Calculated properties

With PBEsol, we obtain for Eu2FeH6 [Fm-3m] (-1% biaxial strain in the (001) plane) a maximum local spin moment of 6.550 μ_B, an elastic strain energy of 1.076 meV/atom and a half-trace of the in-plane stress tensor (compression negative) of -1.458 GPa.
Calculations on VHfSi₂O₇ [C2, no. 5] with TM yield a maximum local spin moment of 2.588 μ_B.
With HISS, we obtain for stannite SnCoAg₂S₄ a maximum local spin moment of 2.646 μ_B.
Calculations on Ba2OsBiO6 [R-3] (+1.5% uniaxial strain along [1-100], other dimensions held) with LDA (remark: not the ground state) yield a maximum local spin moment of 1.787 μ_B.
Calculations on FeInF₆ [P-1, no. 2] (-1.5% uniaxial strain along [11-20]) with r2SCAN+rVV10 yield a maximum local spin moment of 4.184 μ_B, an elastic strain energy of 0.377 meV/atom and a uniaxial stress (+ tensile, − compressive) of -0.636 GPa.
With HSE06, we obtain for Mn₂MgSe₂Te [Imm2, no. 44] (remark: not the ground state) a maximum local spin moment of 4.606 μ_B.
With LDA+U, we obtain for FeBa₂O₂F₂ [I4/mmm, no. 139] (on the lattice of Sr2FeO2F2) a maximum local spin moment of 3.575 μ_B.
With optB88-vdW, we obtain for RhNa₂ [Fm-3m, no. 225] a maximum local spin moment of 0.727 μ_B.
With r2SCAN+rVV10, we obtain for RuLaBa₂O₆ [P-1, no. 2] (+0.5% biaxial strain in the (100) plane) (remark: not the ground state) a maximum local spin moment of 1.815 μ_B, an elastic strain energy of 0.439 meV/atom and a half-trace of the in-plane stress tensor (compression negative) of 0.897 GPa. In the lab, unstrained RuLaBa2O6 (P-1) shows an ordered moment of 1.96 μB (powder, for Ru, neutron diffraction).
Calculations on VMoTe₄ [P-6m2, no. 187] (-3% uniaxial strain along [1-100]) with LDA yield a maximum local spin moment of 1.148 μ_B.
Calculations on InCrAu₂O₄ [C2/m, no. 12] with TM (remark: not the ground state) yield a maximum local spin moment of 2.806 μ_B.
With r2SCAN, we obtain for FeTiO₃ [Amm2, no. 38] a maximum local spin moment of 3.533 μ_B. In the lab, FeTiO3 (ilmenite, R-3) shows an ordered moment of 4 μB (for Fe).
With HSE06, we obtain for NiBa₃O₄ [R-3c, no. 167] (-2.4% uniaxial strain along [11-20]) a maximum local spin moment of 1.509 μ_B, an elastic strain energy of 3.641 meV/atom and a uniaxial stress (+ tensile, − compressive) of -2.721 GPa.
Calculations on VMgO₃ [Cmcm, no. 63] (-2% uniaxial strain along [001]) with SCAN+rVV10 yield a maximum local spin moment of 1.013 μ_B.
With HSE06, we obtain for Mo₂MgSe₄ [Fd-3m, no. 227] (remark: not the ground state) a maximum local spin moment of 2.501 μ_B.
Calculations on MnS2 [R-3m] (+2.4% biaxial strain in the (0001) plane) with HSE06 yield a maximum local spin moment of 3.493 μ_B. In experiments on unstrained MnS2 (pyrite, Pa-3), the ordered moment is 5 μB (for Mn).
With MGGAC, we obtain for WV₆O₁₂ [R-3, no. 148] a maximum local spin moment of 1.853 μ_B.
Calculations on Cu₂ZnMg₂O₅ [Imm2, no. 44] (on the lattice of Mg2ZnCd2O5) with HSE06 yield a maximum local spin moment of 0.792 μ_B.
Calculations on Sc₂NiSiO₆ [R-3, no. 148] with PBEsol+U yield a maximum local spin moment of 1.736 μ_B.
Calculations on LiRuF6 [P312] with DD-PBE0 yield a maximum local spin moment of 1.974 μ_B.
With PBEsol+SOC, we obtain for VBrCl [P3m1] (remark: not the ground state) a maximum local spin moment of 2.638 μ_B and a largest absolute orbital contribution to an atom's magnetic moment of 0.021 μ_B.
Calculations on AlTi₂InSb₄ [R3m, no. 160] with HISS yield a maximum local spin moment of 1.441 μ_B.
With r2SCAN+SOC, we obtain for MoCaAsO₆ [P312, no. 149] a maximum local spin moment of 0.794 μ_B and a largest absolute orbital contribution to an atom's magnetic moment of 0.006 μ_B.
Calculations on TaGdO₄ [P2/c, no. 13] (+1% biaxial strain in the (001) plane) with TASK yield a maximum local spin moment of 6.751 μ_B.
With WC, we obtain for RuLaCa₂O₆ [P-1, no. 2] (remark: not the ground state) a maximum local spin moment of 1.907 μ_B.
With LDA (VWN), we obtain for NiScAs [F-43m, no. 216] (on the lattice of ScPdAs) a maximum local spin moment of 0.000 μ_B.
Calculations on SbFeO3 [Pm] with TM (remark: not the ground state) yield a maximum local spin moment of 3.959 μ_B.
With r2SCAN+rVV10, we obtain for Mn₂ZrO₆ [P-31m, no. 162] (at 2.5 GPa) (remark: not the ground state) a maximum local spin moment of 2.593 μ_B.
Calculations on NbFePb₂O₆ [P4/mmm, no. 123] with HSE06 yield a maximum local spin moment of 4.187 μ_B. In the lab, PbFe0.5Nb0.5O3 (alloy, rhombohedral perovskite, R3) shows an ordered moment of 0.8 μB (polycrystal, for Fe, 77 K, neutron diffraction).
Calculations on ReCaF₆ [R-3, no. 148] with HSEsol yield a maximum local spin moment of 1.777 μ_B.
Calculations on ilmenite TiNiO₃ (-1.5% uniaxial strain along [0001], other dimensions held) with PBEsol+U (remark: not the ground state) yield a maximum local spin moment of 1.784 μ_B. In experiments on unstrained TiNiO3 (ilmenite, R-3), the ordered moment is 2.25 μB (for Ni).
Calculations on SnMn₂CdO₆ [R3, no. 146] with B1WC yield a maximum local spin moment of 4.446 μ_B.